formula; space group; system; theory; result; experiment
Mg3Ta2NbPt6; No. 65; -; SevenNet-l3i5 (machine-learned potential); "GH 39.67 GPa; Young's modulus E in the Hill approximation 107.4 GPa; ω_max(Γ) of the simulation cell 298.3 cm^-1; mixing energy relative to MgTaPt2 and MgNbPt2 in the P4/mmm structure -1.802 meV/atom; ν_VRH 0.354; aggregate compressional wave velocity VP 3.528 km/s"; -
Ag2CdSnBr6; No. 146; -; PET-MAD-S 1.6 (machine-learned potential); K0 34 GPa; -
Ba2SrAs2; P-3m1; +1.5% biaxial strain in the (0001) plane; r²SCAN; average volume per atom 37 A^3/atom; -
Cd4Zn3S6Se; No. 160; -; PBEsol; "elastic modulus C13 45.07 GPa; elastic modulus C33 118.5 GPa; elastic modulus C44 18.48 GPa; ν_VRH 0.348; aggregate compressional wave velocity VP 4.418 km/s; aggregate shear-wave velocity VS 2.132 km/s"; -
Sr3SnSe4; No. 65; -; r²SCAN; "hole effective mass mh* harmonically averaged over directions 0.698 m₀; GH 28.37 GPa; Young's modulus E in the Hill approximation 70.80 GPa; ν_VRH 0.247; aggregate compressional wave velocity VP 4.203 km/s"; -
Ga4NAs2Sb; No. 121; under an applied pressure of 0.5 GPa; PBEsol; average volume per atom 20 A^3/atom; -
Hf2VTiN4; No. 25; -; PBEsol; "electronic density of states near the Fermi level (within about 0.2 eV) 0.464 states/eV per atom; spin polarization near EF 13.12 %; GH 154.0 GPa; Young's modulus E in the Hill approximation 388.2 GPa; maximum local spin moment 0.460 Bohr magnetons; ν_VRH 0.260"; -
HfS2; C2/m; -; PBEsol; formation energy per atom -1.5 eV/atom; -
ZrTa2C2; No. 71; -; SG4; average volume per atom 14 A^3/atom; -
BeAg2TiSe4; No. 82; -; HISS+SOC; "calculated smallest valence-to-conduction band gap at the same k-point 2.724 eV; hole effective mass mh* harmonically averaged over directions 1.183 m₀"; -
ZnTe; No. 216; -; mBEEF; average volume per atom 29 A^3/atom; volume = 28.22 Å³/atom (diffraction)
Sc2PbTiO6; R3; -; HSE06; calculated smallest valence-to-conduction band gap at the same k-point 3.969 eV; -